First-principles data

1. Hf2Ni2GaBi (space group P-4m2), on the lattice of Hf2Pt2GaBi: DFT (PBEsol) C33 139.1 GPa, C44 48.20 GPa, Poisson's ratio (Voigt–Reuss–Hill average) 0.198, longitudinal wave speed c_L in a polycrystal 3.646 km/s, transverse elastic wave velocity in the polycrystal 2.237 km/s, Debye characteristic temperature from elastic data 268.2 K
2. LaCrRh₆ (space group #123): DFT (PBEsol) C33 268.4 GPa, C44 86.29 GPa, Poisson's ratio (Voigt–Reuss–Hill average) 0.306, longitudinal wave speed c_L in a polycrystal 5.312 km/s, transverse elastic wave velocity in the polycrystal 2.808 km/s, Debye characteristic temperature from elastic data 379.5 K
3. BaCuZnGe₂ (space group #119): DFT (r2SCAN) C33 95.96 GPa, C44 53.99 GPa, Poisson's ratio (Voigt–Reuss–Hill average) 0.235, longitudinal wave speed c_L in a polycrystal 4.315 km/s, transverse elastic wave velocity in the polycrystal 2.540 km/s, Debye characteristic temperature from elastic data 305.1 K
4. CO₂ (space group #136), at p = 4 GPa: DFT (LDA) C33 58.58 GPa, C44 24.13 GPa, Poisson's ratio (Voigt–Reuss–Hill average) 0.335; vs measured: CO2 (Pa-3) at ambient pressure: Poisson's ratio 0.26 (80 K)
5. LaB₂C (space group #166): DFT (LDA) C33 257.1 GPa, C44 83.22 GPa, Poisson's ratio (Voigt–Reuss–Hill average) 0.221, longitudinal wave speed c_L in a polycrystal 7.149 km/s, transverse elastic wave velocity in the polycrystal 4.280 km/s, Debye characteristic temperature from elastic data 610.4 K
6. YCo₂NiGa₄ (space group #166): DFT (PBEsol) C33 167.5 GPa, C44 59.77 GPa, Poisson's ratio (Voigt–Reuss–Hill average) 0.308, longitudinal wave speed c_L in a polycrystal 5.036 km/s, transverse elastic wave velocity in the polycrystal 2.652 km/s, Debye characteristic temperature from elastic data 361.1 K
7. RaBi₂O₆ (space group #162): hybrid DFT (HSE06) C33 84.88 GPa, C44 28.47 GPa, Poisson's ratio (Voigt–Reuss–Hill average) 0.317, longitudinal wave speed c_L in a polycrystal 3.964 km/s, transverse elastic wave velocity in the polycrystal 2.053 km/s, Debye characteristic temperature from elastic data 261.1 K
8. ZnAl₂Te₄ (space group #111): DFT (r2SCAN) C33 57.56 GPa, C44 29.52 GPa, Poisson's ratio (Voigt–Reuss–Hill average) 0.251, longitudinal wave speed c_L in a polycrystal 3.780 km/s, transverse elastic wave velocity in the polycrystal 2.180 km/s, Debye characteristic temperature from elastic data 229.9 K
9. PoSbBr (space group #156): rev-vdW-DF2 C33 34.50 GPa, C44 16.17 GPa, Poisson's ratio (Voigt–Reuss–Hill average) 0.265
10. ordered Ga₀.₂₅Al₀.₇₅N (space group #160): DFT (r2SCAN) C33 458.9 GPa, C44 109.3 GPa, Poisson's ratio (Voigt–Reuss–Hill average) 0.247, Vickers hardness (empirical model) 19.16 GPa, longitudinal wave speed c_L in a polycrystal 9.687 km/s, transverse elastic wave velocity in the polycrystal 5.616 km/s
11. CdY₂GaO (space group #123): DFT (PBEsol) C33 131.2 GPa, C44 37.26 GPa, Poisson's ratio (Voigt–Reuss–Hill average) 0.268, longitudinal wave speed c_L in a polycrystal 4.793 km/s, transverse elastic wave velocity in the polycrystal 2.699 km/s, Debye characteristic temperature from elastic data 330.5 K
12. ordered Ba₀.₅Sr₀.₅Cl₂ (space group #123): DFT (PBEsol) C33 65.02 GPa, C44 9.91 GPa, Poisson's ratio (Voigt–Reuss–Hill average) 0.331, longitudinal wave speed c_L in a polycrystal 3.975 km/s, transverse elastic wave velocity in the polycrystal 1.996 km/s, Debye characteristic temperature from elastic data 215.4 K
13. CsAuO (space group #139): hybrid DFT (HSE06) C33 41.73 GPa, C44 5.92 GPa, Poisson's ratio (Voigt–Reuss–Hill average) 0.329, longitudinal wave speed c_L in a polycrystal 2.295 km/s, transverse elastic wave velocity in the polycrystal 1.159 km/s, Debye characteristic temperature from elastic data 128.0 K
14. Ga₂S₂Te (space group #166): rev-vdW-DF2 C33 39.60 GPa, C44 6.08 GPa, Poisson's ratio (Voigt–Reuss–Hill average) 0.332
15. ordered Hf₀.₅Ti₀.₅PdGe₂ (space group #99): DFT (PBEsol) C33 203.8 GPa, C44 77.64 GPa, Poisson's ratio (Voigt–Reuss–Hill average) 0.281, longitudinal wave speed c_L in a polycrystal 4.908 km/s, transverse elastic wave velocity in the polycrystal 2.710 km/s, Debye characteristic temperature from elastic data 356.6 K
16. Sc₄GaC₂Bi (space group #187), lattice fixed to that of Sc₄GaC₂Sb: DFT (PBEsol) C33 192.6 GPa, C44 55.56 GPa, Poisson's ratio (Voigt–Reuss–Hill average) 0.248, longitudinal wave speed c_L in a polycrystal 5.747 km/s, transverse elastic wave velocity in the polycrystal 3.328 km/s, Debye characteristic temperature from elastic data 426.8 K
17. Ti₂V₃Fe (space group #166): HSEsol C33 342.9 GPa, C44 90.93 GPa, Poisson's ratio (Voigt–Reuss–Hill average) 0.324, longitudinal wave speed c_L in a polycrystal 7.111 km/s, transverse elastic wave velocity in the polycrystal 3.628 km/s, Debye characteristic temperature from elastic data 508.5 K
18. BaLuTe₂H (space group #123), lattice fixed to that of BaLuTe₂F: DFT (PBEsol) C33 75.50 GPa, C44 16.06 GPa, Poisson's ratio (Voigt–Reuss–Hill average) 0.240, longitudinal wave speed c_L in a polycrystal 3.399 km/s, transverse elastic wave velocity in the polycrystal 1.989 km/s, Debye characteristic temperature from elastic data 212.2 K
19. Ag₂CuSiSe₄ (space group #121): DFT (PBEsol) C33 104.9 GPa, C44 14.86 GPa, Poisson's ratio (Voigt–Reuss–Hill average) 0.417, longitudinal wave speed c_L in a polycrystal 3.849 km/s, transverse elastic wave velocity in the polycrystal 1.451 km/s, Debye characteristic temperature from elastic data 172.6 K
20. Ba₂BiBr (space group #166), lattice fixed to that of Ba₂BiI: DFT (r2SCAN) C33 20.42 GPa, C44 7.09 GPa, Poisson's ratio (Voigt–Reuss–Hill average) 0.253, longitudinal wave speed c_L in a polycrystal 2.299 km/s, transverse elastic wave velocity in the polycrystal 1.322 km/s, Debye characteristic temperature from elastic data 120.8 K
21. Zr₆CBi (space group #148): hybrid DFT (HSE06) C33 197.6 GPa, C44 60.58 GPa, Poisson's ratio (Voigt–Reuss–Hill average) 0.269, longitudinal wave speed c_L in a polycrystal 5.105 km/s, transverse elastic wave velocity in the polycrystal 2.871 km/s, Debye characteristic temperature from elastic data 343.4 K
22. CdSiH₆ (space group #148): DFT (PBEsol) C33 69.15 GPa, C44 24.56 GPa, Poisson's ratio (Voigt–Reuss–Hill average) 0.171, longitudinal wave speed c_L in a polycrystal 3.850 km/s, transverse elastic wave velocity in the polycrystal 2.425 km/s, Debye characteristic temperature from elastic data 380.1 K
23. Ac₂OH₄ (space group #166): hybrid DFT (HSE06) C33 133.2 GPa, C44 32.12 GPa, Poisson's ratio (Voigt–Reuss–Hill average) 0.325, longitudinal wave speed c_L in a polycrystal 3.915 km/s, transverse elastic wave velocity in the polycrystal 1.995 km/s, Debye characteristic temperature from elastic data 277.4 K
24. Ca₂BiI (space group #156): DFT (PBEsol) C33 47.81 GPa, C44 0.99 GPa, Poisson's ratio (Voigt–Reuss–Hill average) 0.408
25. TaWNb₂Si₄As₄ (space group #107), lattice fixed to that of TaWNb₂Si₄P₄: DFT (r2SCAN) C33 448.3 GPa, C44 128.0 GPa, Poisson's ratio (Voigt–Reuss–Hill average) 0.247, longitudinal wave speed c_L in a polycrystal 6.772 km/s, transverse elastic wave velocity in the polycrystal 3.927 km/s, Debye characteristic temperature from elastic data 527.2 K
26. NaIn3As2Se2 (space group P-4m2): DFT (PBEsol) C33 55.25 GPa, C44 8.34 GPa, Poisson's ratio (Voigt–Reuss–Hill average) 0.360, longitudinal wave speed c_L in a polycrystal 3.431 km/s, transverse elastic wave velocity in the polycrystal 1.603 km/s, Debye characteristic temperature from elastic data 174.0 K
27. TiSeHBr (space group R3m), on the lattice of HfSeHBr: rev-vdW-DF2 C33 21.33 GPa, C44 8.68 GPa, Poisson's ratio (Voigt–Reuss–Hill average) 0.199
28. Na2CuCl3 (space group I4/mmm): DFT (PBEsol) C33 75.51 GPa, C44 13.76 GPa, Poisson's ratio (Voigt–Reuss–Hill average) 0.299, longitudinal wave speed c_L in a polycrystal 4.152 km/s, transverse elastic wave velocity in the polycrystal 2.223 km/s, Debye characteristic temperature from elastic data 274.2 K
29. Ti₂Al₂WRu₃ (space group #99): DFT (PBEsol) C33 281.6 GPa, C44 91.51 GPa, Poisson's ratio (Voigt–Reuss–Hill average) 0.329, longitudinal wave speed c_L in a polycrystal 5.939 km/s, transverse elastic wave velocity in the polycrystal 3.001 km/s, Debye characteristic temperature from elastic data 414.4 K
30. Ti3Ru3GeSi2 (space group P-62m): DFT (PBEsol) C33 253.4 GPa, C44 106.0 GPa, Poisson's ratio (Voigt–Reuss–Hill average) 0.313, longitudinal wave speed c_L in a polycrystal 6.677 km/s, transverse elastic wave velocity in the polycrystal 3.484 km/s, Debye characteristic temperature from elastic data 478.1 K
31. ZrNi₂Sb (space group #194): DFT (r2SCAN) C33 212.9 GPa, C44 76.78 GPa, Poisson's ratio (Voigt–Reuss–Hill average) 0.311, longitudinal wave speed c_L in a polycrystal 5.372 km/s, transverse elastic wave velocity in the polycrystal 2.814 km/s, Debye characteristic temperature from elastic data 373.4 K
32. RaSnH₆ (space group #148): hybrid DFT (HSE06) C33 107.2 GPa, C44 8.77 GPa, Poisson's ratio (Voigt–Reuss–Hill average) 0.220, longitudinal wave speed c_L in a polycrystal 3.010 km/s, transverse elastic wave velocity in the polycrystal 1.804 km/s, Debye characteristic temperature from elastic data 249.2 K